Simulation summary

WRe3S4Te4 (P3m1) by DFT-PBE => DOS near E_F (about ±0.4 eV) 0.581 states/eV per atom
InYN2 (P4/mmm), uniaxial strain ε = +2% along [110] by DFT-PBE (remark: doubtful) => DOS near E_F (about ±0.2 eV) 0.034 states/eV per atom
CsKSnCl6 (F-43m) by rev-vdW-DF2 => electron band mass 0.46 m_e
TaSbO5 (Pmma) by DFT-PBEsol => lowest optical-branch frequency at the BZ center (negative for an imaginary mode) -59.15 cm-1
FeIrPt2 (Fm-3m) by SevenNet-0 (machine-learned potential) => second-order elastic constant C11 210.0 GPa, second-order elastic constant C12 281.4 GPa, second-order elastic constant C44 101.6 GPa
zirconium nitride (P6_3/mmc), starting from the wurtzite structure by revPBE => average volume per atom 14.4 Å^3/atom [measured: ZrN (Fm-3m): volume = 11.99 Å³/atom (diffraction)]
ordered Sc0.75Ga0.25N (Fmmm) by DFT-r2SCAN => energy relative to the Pmmm ordering 5.749 meV per atom
NbW (Pm-3m) by DFT-PBEsol => average volume per atom 16.5 Å^3/atom
Al3P2As (C222) by DFT-PBEsol => average volume per atom 21.2 Å^3/atom
GeWO5 (I4mm), at 4.5 GPa by DFT-PBEsol => length of lattice vector a 5.029 angstrom, unit-cell parameter c 8.616 angstrom, theoretical density 5.128 g/cc, avg. NN distance r_NN 1.786 angstrom, min. Ge–1NN distance 1.788 angstrom, longest Ge bond length in the first coordination shell 1.794 angstrom
ordered In0.4Ga0.6P (R3m) by DFT-PBEsol => average volume per atom 22.2 Å^3/atom
ordered MoSe0.75Te1.25 (Pm) by PBE+D2 (remark: doubtful) => electron band mass 0.53 m_e
Mg2SnCdO4 (Imm2) by MACE-MPA-0 (machine-learned potential) => formation energy per atom -1.78 eV atom⁻¹
sodium lanthanum titanate (P4/mmm) by MACE-MPA-0+D3(BJ) (machine-learned potential) => Hill-averaged shear modulus G_H 98.24 GPa, isotropic Young's modulus in the Voigt–Reuss–Hill (VRH) scheme 252.6 GPa, second-order elastic constant C11 349.7 GPa, second-order elastic constant C12 101.6 GPa, second-order elastic constant C13 132.3 GPa, second-order elastic constant C33 333.3 GPa
scandium antimonide (Fm-3m), at the lattice parameters of ScAs by DFT-PBE => DOS near E_F (about ±0.2 eV) 0.179 states/eV per atom, mean magnitude of the group velocity on the Fermi surface 7.926 10⁵ m/s
AlCoAg2 (P4/mmm), at 2 GPa by PET-OMAD-S (machine-learned potential) (remark: without LO-TO splitting) => highest phonon wavenumber at q = 0 (without LO–TO splitting) 287 cm-1
HfZrTi2Se8 (Pmm2), -2% biaxial strain in the (001) plane by DFT-PBEsol => average volume per atom 22.7 Å^3/atom
lutetium fluoride (P-3m1), (0001)-plane biaxial strain: -1.2% by DFT-PBE => ΔE vs. the undeformed cell 3.469 meV per atom, average in-plane stress (tensile positive) -2.719 GPa
GeSb2SeTe3, two-dimensional crystal by optB88-vdW (remark: doubtful) => conduction band minimum below the vacuum level 4.22 eV
Fe2Pt3 (R-3m), no spin by PW91 => DOS near E_F (about ±0.4 eV) 1.469 states/eV per atom
VCa2Si2O8 (P4bm) by DFT-r2SCAN => highest spin moment of any atom 1.020 μB
cupric oxide (P4_2/mmc) by DFT-PBEsol => length of lattice vector a 2.906 angstrom, unit-cell parameter c 5.123 angstrom, theoretical density 6.106 g/cc, avg. NN distance r_NN 1.937 angstrom, closest interatomic contact involving copper 1.937 angstrom [measured: CuO (C2/c): density = 6.4 g/cm³ (293 to 298 K)]
niobium(V) oxide (P2_1/m), uniaxial strain ε = +1.2% along [100] by PBE+D3(BJ) => longest O bond length in the first coordination shell 2.197 angstrom, mean ε_trans -0.376 %
ScFeNd2O6 (P4/mmm), at the lattice parameters of La2FeScO6 by PBEsol+U => magnetic moment per atom 0.84 μ_B/atom
NiRuSi2 (Pmn2_1) by DFT-PBE (remark: without LO-TO splitting) => highest phonon wavenumber at q = 0 (without LO–TO splitting) 495 cm-1
MoSSe (P-3m1) by PBE+D3(BJ) => length of lattice vector a 3.211 angstrom, unit-cell parameter c 12.40 angstrom, theoretical density 6.205 g/cc, avg. NN distance r_NN 2.444 angstrom
Ta5Ge3 (I4/mcm), (001)-plane biaxial strain: +1.5% by PET-OMat-S (machine-learned potential) => average volume per atom 17.1 Å^3/atom
rhombohedral AlBiO3, sheared by +5.4% between the [0001] and [1-100] axes by HSE06@PBE => calculated energy gap 3.95 eV
dhcp palladium (P6_3/mmc) by GFN1-xTB (tight binding) => average volume per atom 15.9 Å^3/atom [measured: Pd (Fm-3m): volume = 14.71 Å³/atom (diffraction)]
GeSiO4 (I-4), -2.4% biaxial strain in the (110) plane by DFT-PBE => calculated direct gap E_g,dir 5.422 eV
NbHf2O6 (P-3m1) by DFT-PBE => theoretical density 9.379 g/cc, avg. NN distance r_NN 2.181 angstrom, length of lattice vector a 3.562 angstrom, unit-cell parameter c 8.796 angstrom, ⟨d⟩ from the Nb site to its 8 NNs 2.177 angstrom
MoSeTe (R3m) by PBE+D3(BJ) => formation energy per atom -0.45 eV atom⁻¹